First-principles data

According to SevenNet-l3i5 (machine-learned potential), Na₂BaMnP₂O₈ [P-3m1] has a mean atomic volume of 13.3 Å³ per atom. Measurements on unstrained Mg (P63/mmc) find a volume of 23.79 Å³/atom (diffraction). At the TPSS level, hcp Mg (+3% isotropic strain within the (0001) plane) (remark: doubtful: the k-mesh, or the interpolation on it, may be too coarse) shows a mean atomic volume of 23.8 Å³ per atom. According to DFT-r2SCAN, KLaZrSnO₆ [I-4] (-1% isotropic strain within the (110) plane) (remark: doubtful) has a directionally averaged hole effective mass (harmonic mean) of 1.723 m0. At the DFT-HSE06 level, Sn₅STe₄ [R-3m] (pressure: 2 GPa) shows a calculated energy gap of 0.00 eV. According to DFT-HSE06, Ce₂O₂Te [I4/mmm] has a magnetization M of 0.40 μB/atom. At the HSE06+D3(BJ) level, Ti₃Se₄Te₂ [C2/m] shows a calculated energy gap of 0.00 eV. According to SevenNet-l3i5 (machine-learned potential), Cr₆AgSe₈ [R-3] has a bulk modulus K of 58 GPa. At the r2SCAN+rVV10 level, TiMoSe2Te2 [P3m1] shows a lattice constant a of 3.518 Å, a cell length c of 13.47 Å, a crystallographic density Dx of 6.405 g/cc, an average distance from each atom to its closest neighbor of 2.618 Å, a minimum first-shell coordination distance d_min of Se of 2.532 Å and a maximum first-shell Se–neighbour separation r_max of 2.567 Å. At the rev-vdW-DF2 level, CoI₃ [C2/m] (-0.8% uniaxial deformation along [010]) shows a mean atomic volume of 30.3 Å³ per atom. At the OFR2 level, BaSrIrMg [R3m] (-2.4% isotropic strain within the (0001) plane) (remark: doubtful) shows an average vF of 3.145 10⁵ m/s. According to DFT-r2SCAN, Mg₃Zn₃S₂Se₄ [P3m1] (pressure: 4 GPa) has an average electron effective mass of 0.19 m0. At the DFT-PBEsol level, TiFe₂Si₃ [Cmmm] shows a calculated energy gap of 0.00 eV. At the r2SCAN+D3(BJ) level, GaAlS₃ [Cmc2₁] shows an average electron effective mass of 0.46 m0. According to DFT-PBEsol, SnZn₅S₂Se₄ [C2/m] has an enthalpy of formation of -0.44 eV per atom. According to MACE-MPA-0 (machine-learned potential), Si7GeSn6 [Imm2] (at 4 GPa) has a mean atomic volume of 25.1 Å³ per atom. At the r2SCAN+D3(BJ) level, GeH₃BrClF [Pnma] shows an enthalpy of formation of -0.47 eV per atom.